DFT results

## Hf2ZrTiSi4 (space group No. 6)
PET-OMAD-S (machine-learned potential) results
volume: 16 Å³/atom

## PtNi3Al4 (space group P4/mmm)
SevenNet-0 (machine-learned potential) results
volume: 13 Å³/atom

## α-Bi, -1.5% strain applied along the [1-100] axis
PW91 results
volume: 37 Å³/atom
experiment: unstrained Bi (R-3m): volume = 35.38 Å³/atom (diffraction)

## InGa2N2As (space group No. 156), -2% biaxial strain parallel to (11-20)
PBEsol results
volume: 16 Å³/atom

## Cd3S2Se (space group I-4m2)
LDA results
volume: 25 Å³/atom

## Ge2C3 (space group No. 166)
PBE results
volume: 11 Å³/atom

## Ga4TeSe2S (space group P3m1)
PBE+D3(BJ) results
volume: 25 Å³/atom

## half-Heusler TiCoSb (space group F-43m), at 2 GPa
LDA+U+SOC results
volume: 16 Å³/atom

## A15 Cr3Pt (space group No. 223), starting from the Pm-3n structure
r²SCAN results
volume: 12 Å³/atom
experiment: volume = 13.03 Å³/atom (diffraction)

## CaSrZr2O6 (space group No. 123)
SevenNet-0 (machine-learned potential) results
volume: 15 Å³/atom

## In3AlN4 (space group No. 160)
PBEsol results
volume: 14 Å³/atom

## TaMoC2 (space group C2/m)
PBEsol results
volume: 11 Å³/atom

## Ga2NAs (space group No. 8)
vdW-DF-cx results
volume: 17 Å³/atom

## HfNb5CN5 (space group No. 156), at a pressure of 8 GPa
r²SCAN results
volume: 11 Å³/atom

## B2 LiHg
r²SCAN results
volume: 18 Å³/atom
experiment: volume = 17.76 Å³/atom (diffraction)

## α-SnSe
rev-vdW-DF2 results
volume: 27 Å³/atom
experiment: SnSe (Fm-3m): volume = 27.27 Å³/atom (diffraction)

## Ir2PtCuAl8 (space group No. 21)
PBEsol results
volume: 16 Å³/atom

## anatase HfO2 (space group No. 141)
PBE results
volume: 14 Å³/atom
experiment: HfO2 (P21/c): volume = 11.53 Å³/atom (diffraction)

## PbSiCSn (space group No. 156)
rev-vdW-DF2 results
volume: 22 Å³/atom

## ZnAl (space group No. 221)
PET-MAD-S 1.6 (machine-learned potential) results
volume: 15 Å³/atom

## Ni2InSn (space group No. 225)
PBE results
volume: 16 Å³/atom

## scheelite-type PbWO4 (space group No. 88)
PBE results
volume: 16 Å³/atom
experiment: volume = 14.91 Å³/atom (diffraction)

## Pd3Ag3Sn2 (space group No. 25)
MACE-MPA-0 (machine-learned potential) results
volume: 18 Å³/atom

## In2Ga2AlSb5 (space group No. 160), +0.75% biaxial strain parallel to (0001)
r²SCAN results
volume: 32 Å³/atom